Simulation summary

Task: estimate the GGA-PBEsol result for LiBaScP2 in I-4m2.
Answer: K0 49 GPa

Task: estimate the r²SCAN+D3(BJ) result for Sn2PtS3Se3 in P3m1 (uniaxial ε_[0001] = +2.4%, ε⊥ = 0).
Answer: lowest ω_opt(Γ) (< 0 if imaginary) 17.23 1/cm

Q: What does HSE give for TaPt2Cu in I4/mmm?
A: The formation energy is -0.71 eV/atom.

Task: estimate the HISS+SOC result for NbMo2CN2 in Amm2.
Answer: density of states within about 0.2 eV of the Fermi energy 0.288 states/eV per atom

Task: estimate the GGA-PBEsol result for SrCa2P2 in P-3m1.
Answer: lowest ω_opt(Γ) (< 0 if imaginary) 109.1 1/cm, orientationally averaged electronic relative permittivity εr,∞ 6.937 and long-wavelength index of refraction (isotropic average) 2.634

Q: What does GGA-PBEsol give for Ta2Mo in C2/m (remark: doubtful: it relaxed to a cell whose proportions differ from the given one's by over 8%)?
A: The basal-plane ρλ is 5.590 10⁻¹⁶ Ω m² and the out-of-plane (c-axis) ρλ product is 9.263 10⁻¹⁶ Ω m².

Task: estimate the PET-MAD-S 1.6 (machine-learned potential) result for BaMg2AsBi in P3m1.
Answer: atomic volume 30.6 Å3/atom

Task: estimate the GGA-PBEsol result for SrAu2Sn in R-3m.
Answer: K0 52 GPa

Task: estimate the PBE0-1/3 result for ZnAlPS in R3m (+1% biaxial strain parallel to (10-10)).
Answer: calculated band gap 4.14 eV

Q: What does GGA-PBEsol give for HgPbSn2Te4 in P2/m (remark: without LO-TO splitting)?
A: The highest phonon wavenumber at q = 0 (without LO–TO splitting) is 118 1/cm.

Task: estimate the GGA-PBEsol result for TiGe2C3 in P63mc.
Answer: hole eff. mass (directional harmonic avg.) 0.566 mₑ, arithmetic mean of the Voigt and Reuss shear moduli 87.87 GPa, polycrystalline Young's modulus (Hill) 225.9 GPa, C11 343.8 GPa and C12 103.7 GPa

Q: What does GGA-PBEsol give for ordered Mg0.5Hg0.5Te in Amm2?
A: The electron effective mass is 0.08 mₑ.

Task: estimate the r²SCAN result for FeGe in Pm-3m.
Answer: atomic volume 11.7 Å3/atom
In experiments on FeGe (P213), the volume is 12.89 Å³/atom (diffraction).

Q: What does DD-RSH-CAM give for ZnCd2C3N6 in C2/m (+1% biaxial strain parallel to (010))?
A: The calculated direct band gap is 4.649 eV.

Task: estimate the HSE result for Ta3Ge4Si2 in C222.
Answer: density of states within about 0.2 eV of the Fermi energy 0.285 states/eV per atom

Q: What does PET-MAD-S 1.6 (machine-learned potential) give for WZrTa2Ge2 in I4mm?
A: The formation energy is -0.24 eV/atom.

Q: What does GGA-PBEsol give for chalcopyrite CuGaSe2 in I-42d?
A: The atomic volume is 21.5 Å3/atom.
When it is measured, the volume is 21.76 Å³/atom (293 K, diffraction).

Task: estimate the r²SCAN result for Pd5Sn7 in I4mm (uniaxially strained by -3% along [100]).
Answer: lowest ω_opt(Γ) (< 0 if imaginary) 54.09 1/cm

Task: estimate the SevenNet-l3i5 (machine-learned potential) result for La2CuO2 in I4/mmm.
Answer: formation energy -2.26 eV/atom

Task: estimate the GGA-PBEsol result for Mg2ZrCu in I4/mmm.
Answer: lowest ω_opt(Γ) (< 0 if imaginary) 77.28 1/cm, phonon-limited basal-plane resistivity at 300 K 33.59 μΩ cm, phonon resistivity ρph parallel to c at T = 300 K 40.47 μΩ cm, electron-phonon interaction constant lambda 0.320 and electronic mean free path at T = 300 K 7.297 nm

Q: What does PET-OMAD-S (machine-learned potential) give for BaAs2B2O7 in R32?
A: The C44 is 22.49 GPa, the polycrystalline Poisson's ratio ν (Hill average) is 0.316, the speed of sound (longitudinal, polycrystalline) is 5.494 km s⁻¹, the S-wave velocity of the polycrystalline material is 2.849 km s⁻¹ and the θD^el is 404.8 K.

Q: What does r²SCAN give for Rh2LiSi2 in P4/mbm?
A: The atomic volume is 13.4 Å3/atom.

Task: estimate the r²SCAN result for Rb2AuCuSe2 in C2/m (uniaxially strained by +1% along [100]) (remark: without LO-TO splitting).
Answer: highest phonon wavenumber at q = 0 (without LO–TO splitting) 307 1/cm

Q: What does r²SCAN+rVV10 give for Ge4SF6 in R3?
A: The electron effective mass is 0.91 mₑ.